r2SCAN+rVV10 gives LiIn2AlCl6 [Imm2, no. 44] a mean atomic volume of 27.2 Å³/atom.
r2SCAN+rVV10 predicts that Rb8Pd3Sb8 [C2/m, no. 12] has a mean atomic volume of 36.3 Å³/atom.
r²SCAN predicts that RbMn2AsPo [Cmcm] has a volumetric mass density of 5.43 g/cm³, a formation energy ΔE_cp relative to the most competing phases of 9 meV/atom and a cohesive energy of 3.11 eV per atom.
r2SCAN+rVV10 predicts that vacancy-ordered double perovskite Rb2ZrI6 [Fm-3m, no. 225] has a magnetic moment per atom of 0.00 μB/atom.
r2SCAN+rVV10 predicts that KIr3Te6 [R-3, no. 148] (without spin polarization) has a volumetric mass density of 7.18 g/cm³, a cohesive energy of 4.24 eV per atom and an electronic density of states at the Fermi level N(E_F) of 0.628 per eV per atom.
an optimally tuned hybrid with spin-orbit coupling gives RbBiHf2O6 [R3, no. 146] a calculated band gap E_g of 5.19 eV.
GGA-PBE predicts that ZrBeC [P63/mmc, no. 194] has a mean atomic volume of 10.4 Å³/atom.
r2SCAN+rVV10 predicts that CuCl3 [R-3] has a mean atomic volume of 21.6 Å³/atom.
HSE predicts that Cs2NaLaP2 [P-4m2, no. 115] has a calculated band gap E_g of 2.18 eV.
In the lab, CsAu (Pm-3m) shows a volume of 38.71 Å³/atom (diffraction). PBE0 gives CsCl-type cesium auride a mean atomic volume of 41.8 Å³/atom.
GGA-PBE gives CsPbInSe3 [Cmcm, no. 63] a volumetric mass density of 5.22 g/cm³, a formation energy ΔE_cp relative to the most competing phases of 41 meV/atom and a cohesive energy of 3.09 eV per atom.
r²SCAN gives LiInSn2 [P43212, no. 96] an enthalpy of formation of -0.04 eV per atom.
GGA-PBE gives RbTaF6 [R-3m] a magnetic moment per atom of 0.00 μB/atom.
GGA-PBEsol gives Lu2NpSc2Pt5 [Cmcm] an enthalpy of formation of -1.00 eV per atom.
r²SCAN gives Rb2TaSbO6 [P-6m2] an enthalpy of formation of -2.23 eV per atom.
r2SCAN with spin-orbit coupling predicts that BiSb(BO3)2 [Pc, no. 7] has a Rashba parameter at the conduction band minimum (r2SCAN) of 0.83 eV Å, a r²SCAN single-axis weight of the spin polarisation at the bottom of the conduction band of 100 %, a r²SCAN-calculated overall uniaxial share of spin polarisation at the conduction band edge of 97 % and a valley splitting Δ_v of the valence band edge at the r²SCAN level of 0.000 meV.